Computed values

## CuBiTiS4 in Imma
GGA-PBEsol results
volume per atom: 20 Å3/atom

## CsCl-type CdO
GGA-PBEsol results
volume per atom: 12 Å3/atom
observed: CdO (Fm-3m): volume = 12.94 Å³/atom (diffraction)

## double perovskite Sr2AlNbO6
HSE results
volume per atom: 12 Å3/atom

## FeGa in P6/mmm
HSE results
volume per atom: 16 Å3/atom
observed: FeGa (R-3m): volume = 13.33 Å³/atom (diffraction)

## Ca2Li3 in P-3m1
WC results
volume per atom: 29 Å3/atom

## HfNbSi2C4 in P3m1
vdW-DF-cx results
volume per atom: 13 Å3/atom

## Nb2Pt in I4/mcm, -1.6% (001) biaxial strain
r²SCAN results
volume per atom: 17 Å3/atom

## LiBaP in P-6m2
AM05 results
volume per atom: 25 Å3/atom

## W in Pm-3n, +1% uniaxial deformation along [110]
HSEsol+SOC results
volume per atom: 16 Å3/atom
observed: unstrained W (Pm-3n): volume = 16.42 Å³/atom (diffraction)

## Mo3W3Pt2 in C2
MACE-MPA-0 (machine-learned potential) results
volume per atom: 16 Å3/atom

## Sr2ZrTiO6 in C2/m, +1.6% biaxial strain in the (001) plane
rMS-RPBEl results
volume per atom: 14 Å3/atom

## LaPdP in I41md
HSE results
volume per atom: 21 Å3/atom

## Cs2Au2Te5Se in C2
r²SCAN results
volume per atom: 39 Å3/atom

## Au4In7Sb in P-43m
MS-PBEl results
volume per atom: 24 Å3/atom

## LaPdGaSi in R3m
PET-OMAD-S (machine-learned potential) results
volume per atom: 20 Å3/atom

## SnCdHgZnS4 in Pm
BEEF-vdW results
volume per atom: 29 Å3/atom

## 2H-WS2 in P6_3/mmc, +3% uniaxial deformation along [11-20]
PET-OMAD-S+D3(BJ) (machine-learned potential) results
volume per atom: 17 Å3/atom
observed: unstrained WS2 (P63/mmc): volume = 17.68 Å³/atom (diffraction)

## B3N2P in P3m1
r²SCAN results
volume per atom: 8 Å3/atom

## In2Te5 in I4/m
PET-OMAD-S (machine-learned potential) results
volume per atom: 33 Å3/atom
observed: In2Te5 (C2/c): volume = 35.19 Å³/atom (diffraction)

## TlCuS in P4/nmm
r2SCAN+rVV10 results
volume per atom: 20 Å3/atom

## VAg4 in C2/m
HISS results
volume per atom: 18 Å3/atom

## Rb2NaHgF6 in Fm-3m
HSE results
volume per atom: 17 Å3/atom

## ordered Ga0.5Al0.5N in R-3m, at a pressure of 12 GPa
GGA-PBEsol results
volume per atom: 8 Å3/atom

## HfSiO4 in I4_1/amd
GGA-PBEsol results
volume per atom: 11 Å3/atom
observed: volume = 10.73 Å³/atom (diffraction)